Computed values

With PET-MAD-S 1.6 (machine-learned potential), we obtain for In2Ga3AlP6 (space group Pmm2, #25) (remark: without LO-TO splitting) a highest optical phonon frequency at Γ of 434 1/cm.
With DFT-HSE06, we obtain for WPt2Ni2 (space group C2/m, #12) (remark: without LO-TO splitting) a highest optical phonon frequency at Γ of 228 1/cm.
Calculations on Ag2CdSnS2Se2 (space group Fmm2) with SevenNet-l3i5 (machine-learned potential) (remark: without LO-TO splitting) yield a highest optical phonon frequency at Γ of 284 1/cm.
With DFT-PBEsol, we obtain for PdSnTe2 (space group R-3m, #166) (remark: without LO-TO splitting) a highest optical phonon frequency at Γ of 138 1/cm.
Calculations on Nb2TaMo (space group Pmmm, #47) with PET-OMAD-S (machine-learned potential) (remark: without LO-TO splitting) yield a highest optical phonon frequency at Γ of 235 1/cm.
Calculations on chalcopyrite CuAlS2 (space group I-42d) with DFT-PBEsol (remark: without LO-TO splitting) yield a highest optical phonon frequency at Γ of 436 1/cm. Experiment gives it a highest zone-centre phonon of 446 cm⁻¹ (single crystal, 300 K, Raman scattering).
With Stillinger-Weber (force field), we obtain for Zn5Se3Te2 (space group R3m) (remark: without LO-TO splitting) a highest optical phonon frequency at Γ of 321 1/cm.
Calculations on NiIr3 (space group Pm-3m, #221) with DFT (LDA) (remark: without LO-TO splitting) yield a highest optical phonon frequency at Γ of 210 1/cm.
With DFT-r2SCAN, we obtain for RuRhAl2 (space group P4/mmm) (remark: without LO-TO splitting) a highest optical phonon frequency at Γ of 355 1/cm.
With DFT (LDA), we obtain for SrAg2S2 (space group P-3m1, #164) (remark: without LO-TO splitting) a highest optical phonon frequency at Γ of 271 1/cm.
Calculations on ScBiSbInO6 (space group R3, #146) (under 2 GPa pressure) with DFT-r2SCAN (remark: without LO-TO splitting) yield a highest optical phonon frequency at Γ of 690 1/cm.
Calculations on Mg3Cd3S5Se (space group P3m1) with DFT-r2SCAN (remark: without LO-TO splitting) yield a highest optical phonon frequency at Γ of 382 1/cm.
Calculations on CaAl2Ge2 (space group P-3m1, #164) (in the YAl2Ge2 lattice) with SevenNet-0 (machine-learned potential) (remark: without LO-TO splitting) yield a highest optical phonon frequency at Γ of 261 1/cm.
Calculations on CaCoRuGe2 (space group I-4m2, #119) with DFT-PBEsol (remark: without LO-TO splitting) yield a highest optical phonon frequency at Γ of 310 1/cm.
Calculations on TiNbVW (space group F-43m, #216) (under 6 GPa pressure) with DFT-r2SCAN (remark: without LO-TO splitting) yield a highest optical phonon frequency at Γ of 250 1/cm.
With HSE06+D3, we obtain for AgI (space group P-3m1, #164) (remark: without LO-TO splitting) a highest optical phonon frequency at Γ of 112 1/cm. Experiment gives AgI (P63mc) a highest zone-centre phonon of 112 cm⁻¹ (nanostructure, Raman scattering).